DFT results

PtPdIr2Si4 (Pm, #6); PET-OMat-S (machine-learned potential); formation enthalpy -0.69 eV per atom
La4Zr3O12 (R-3, #148), (0001)-plane biaxial strain: -1%; DFT-PBEsol; lattice strain Δd/d_0 of the (0001) planes 1.067 %
Mg2TlAlCl8 (Cmmm, #65), 2 GPa; PBE+D3; theoretical minimum direct band gap 2.610 eV
HfZrSn2S8 (P3m1, #156); PBE+D3(BJ) (remark: without LO-TO splitting); highest optical phonon frequency at Γ 357 1/cm
In2GaAlAs3P (Cm, #8), (001)-plane biaxial strain: +2.4%; PBE0@PBE; theoretical minimum direct band gap 1.619 eV
SnZnO2 (P21/m, #11); PBE+D3(BJ); electron effective mass m* 0.39 m0
MgSiO3 (C2/m, #12); DFT-PBEsol; theoretical band gap 4.61 eV [experiment: MgSiO3 (enstatite, Pbca): band gap = 8.8 eV (300 K, normal-incidence specular reflectance)]
wurtzite MgTe; DFT-PBEsol; atomic volume 33.4 Å³/atom [experiment: volume = 32.42 Å³/atom (diffraction)]
wurtzite-derived ZnSiN2; DFT-PBE; theoretical minimum direct band gap 3.454 eV
cubic PbHfO3 (Pm-3m, #221); HSE06@PBE; theoretical band gap 3.52 eV [experiment: PbHfO3 (perovskite, Pbam): band gap = 3.4 eV (optical measurement)]
anatase-type ZrO2 (I41/amd, #141), (110)-plane biaxial strain: -2%; GW (G0W0 from PBE); theoretical band gap 5.55 eV [experiment: unstrained ZrO2 (phase not stated): band gap = 5.8 eV (indirect)]
TiAl (P-6m2, #187), (0001)-plane biaxial strain: +1%; DFT (LDA); minimum optical phonon frequency ω_min at the Γ point (imaginary modes negative) 184.2 1/cm
BiScO3 (R3m, #160), 5 GPa; GW (G0W0 from PBEsol); theoretical minimum direct band gap 4.439 eV
WMo (Cmmm, #65), (001)-plane biaxial strain: +1%; DFT (LDA); atomic volume 15.5 Å³/atom
MnFeNiO4 (Imma, #74), uniaxial strain ∥ [100]: +1.6%; DFT-PBEsol; magnetic moment 0.14 μB per atom
ZrGeO4 (Cmmm, #65); DFT-PBEsol; unit-cell edge length a 6.537 Å; cell length b 6.679 Å; lattice parameter c 3.060 Å; mass density 5.664 g cm⁻³; mean NN distance 1.942 Å
Mn6RuPtN2 (P4/mmm, #123), (001)-plane biaxial strain: +1.5%; DFT-PBE (remark: doubtful); magnetic moment 1.18 μB per atom
CrSe2 (P-3m1, #164), (0001)-plane biaxial strain: +3%; DFT-r2SCAN; theoretical band gap 0.00 eV [experiment: CrSe2 (1H (trigonal prismatic) monolayer, P63/mmc): band gap = 0.75 eV (monolayer, film, nanostructure, scanning tunneling spectroscopy)]
Pb2HfSnO6 (P4/mmm, #123), 15 GPa; DFT-PBE; theoretical minimum direct band gap 2.482 eV
Zr2TiSnS8 (C2/c, #15); PET-OMat-S+D3(BJ) (machine-learned potential); speed of sound (shear waves, polycrystal) 2.718 km/s; Debye temperature from elastic wave velocities 321.2 K
TiNbCo4 (F-43m, #216); PET-OMat-S (machine-learned potential); compression modulus 196 GPa
Mg3ZnO4 (Pm-3m), -1.2% uniaxial strain along [111]; PET-MAD-S 1.6 (machine-learned potential); energy difference ΔE with respect to the unstrained lattice 1.304 meV atom⁻¹; σ (uniaxial, tension positive) -3.776 GPa
ScAl3O6 (R3, #146); DFT-PBEsol; electron effective mass m* 2.37 m0
HfTiN2 (Pmmn, #59), (001)-plane biaxial strain: +3%; DFT-PBE; theoretical band gap 0.00 eV
spinel Sn3N4 (Fd-3m); DFT-r2SCAN; atomic volume 13.2 Å³/atom
Ba2TiPbO6 (Amm2, #38); TPSS; hole effective mass m_h* harmonically averaged over directions 1.216 m0
RuGe (Pm-3m, #221), uniaxial strain ∥ [001]: +2.4%; DFT-HSE06; theoretical band gap 0.00 eV [experiment: unstrained RuGe (B20 cubic, P213): band gap = 0.15 eV (ceramic, electrical resistivity)]
TaNb4CN4 (P-6m2); PET-OMAD-S (machine-learned potential); compression modulus 293 GPa
huntite-type LaFe3B4O12, +1.5% (0001) biaxial strain, out-of-plane dimension fixed; DFT-PBEsol (remark: not the ground state); maximum spin magnetic moment on a single atom 4.059 Bohr magnetons; energy difference ΔE with respect to the unstrained lattice 6.142 meV atom⁻¹; avg. in-plane stress (+ = tension) 6.739 GPa
Ni3Si (Pm-3m, #221); DFT-PBEsol; compression modulus 239 GPa
Zn3S2Se (Imm2, #44), (010)-plane biaxial strain: -2%; DFT-PBEsol (remark: without LO-TO splitting); highest optical phonon frequency at Γ 334 1/cm
TiSi (Cmmm, #65), +3% (001) biaxial strain, out-of-plane dimension fixed; PET-OMAD-S (machine-learned potential); energy difference ΔE with respect to the unstrained lattice 22.22 meV atom⁻¹; avg. in-plane stress (+ = tension) 7.801 GPa